Calculations on RbTaAs2 (I-42d, tetragonal) with r²SCAN yield a volume per atom of 35.6 Å³/atom.
With PET-MAD-S 1.6+D3(BJ) (machine-learned potential), we obtain for Sr2GeO4 (P21/c, monoclinic) a volume per atom of 14.7 Å³/atom.
Calculations on MgZn3SSe3 (P3m1, trigonal) with optB88-vdW yield a volume per atom of 23.7 Å³/atom.
With r²SCAN, we obtain for Nb3W2Mo2 (R-3m, rhombohedral) a volume per atom of 16.6 Å³/atom.
Calculations on YNiGa (P63/mmc, hexagonal) with GGA-PBEsol yield a volume per atom of 17.9 Å³/atom.
With r²SCAN+rVV10, we obtain for CaGe4O9 (C2, monoclinic) a volume per atom of 12.0 Å³/atom.
With r²SCAN, we obtain for ZnCd3Se4 (P-43m, cubic) a volume per atom of 27.2 Å³/atom.
Calculations on KNaF2 (R-3m) with SCAN+rVV10 yield a volume per atom of 22.1 Å³/atom.
With LDA, we obtain for MgAlIn2 (I-4m2, tetragonal) ((001) in-plane biaxial strain of -1.5%) a volume per atom of 20.7 Å³/atom.
With HSE06, we obtain for Sc2TiTe4 (Cmmm, orthorhombic) a volume per atom of 27.8 Å³/atom.
Calculations on CdTa2O6 (C2/m) with r²SCAN yield a volume per atom of 13.3 Å³/atom.
Calculations on Pt2PdGa (Fmmm, orthorhombic) with GGA-PBEsol yield a volume per atom of 14.6 Å³/atom.
Calculations on HfSeHI (Cm, monoclinic) with SevenNet-l3i5+D3(BJ) (machine-learned potential) yield a volume per atom of 19.5 Å³/atom.
With PET-OMat-S (machine-learned potential), we obtain for SrTiF5 (C2/c, monoclinic) a volume per atom of 17.0 Å³/atom.
Calculations on Ni3ZnAl2 (P4/mmm, tetragonal) with GGA-PBEsol yield a volume per atom of 11.6 Å³/atom.
Calculations on D03 Fe3Ga with HSE06 (remark: doubtful) yield a volume per atom of 13.4 Å³/atom. When Fe3Ga (Pm-3m) is measured, the volume is 12.67 Å³/atom (diffraction).